DFT results

- Bi2Te2Se, atomically thin sheet, under an in-plane biaxial strain of +1%: PBEsol calculated band gap 0.78 eV
- PdNiGeSi (P4mm), -0.8% (100) biaxial strain: PET-OMat-S (machine-learned potential) energy relative to the unstrained cell 0.534 meV/atom, mean in-plane stress, positive in tension -0.835 GPa
- tungsten ditelluride, atomically thin sheet: HSE06 calculated band gap 1.67 eV
- RuIn3 (P42/mnm), [001] axis strained uniaxially by -3%: r2SCAN lattice constant a 7.097 Å, lattice constant c 7.087 Å, density 8.290 g/cm³, mean distance to the nearest neighbour 2.671 Å, shortest distance from In to its first shell of neighbours 2.668 Å, longest distance from In to its first shell of neighbours 2.768 Å; vs expt.: unstrained RuIn3 (P42/mnm): a = 6.995, c = 7.236 Å (powder X-ray diffraction)
- CdI2-type iron(II) bromide, [11-20] axis strained uniaxially by +1%: r2SCAN net moment 1.33 μB/atom; vs expt.: unstrained FeBr2 (P-3m1): saturation moment per atom = 1.416 μB (in a saturating field, 4.2 K, magnetization above the metamagnetic transition at 3.15 T)
- VHfCN (I-4m2): rev-vdW-DF2 density of states within about 0.2 eV of the Fermi level 0.441 states/eV per atom
- Sc2Ti2Se7 (C2/m): MACE-MPA-0 (machine-learned potential) bulk modulus 31 GPa
- wurtzite beryllium selenide (P63mc): PBEsol+D3 bulk modulus 82 GPa; vs expt.: BeSe (zincblende, F-43m): bulk modulus = 92 GPa
- ordered AlP0.5As0.5 (Cm): PBE volume 22.2 Å³/atom
- HfCo3C2 (P6/mmm): MACE-MPA-0 (machine-learned potential) shear modulus (Hill average) 168.6 GPa, Young's modulus (Hill average) 429.4 GPa, elastic constant C11 540.6 GPa, elastic constant C12 257.9 GPa, elastic constant C13 199.4 GPa, elastic constant C33 469.9 GPa
- Ti2CN (R-3m), external pressure of 10 GPa: GFN1-xTB (tight binding) volume 9.2 Å³/atom
- Sn5S3Se7 (Cm): HSE06@PBE calculated smallest direct gap 1.404 eV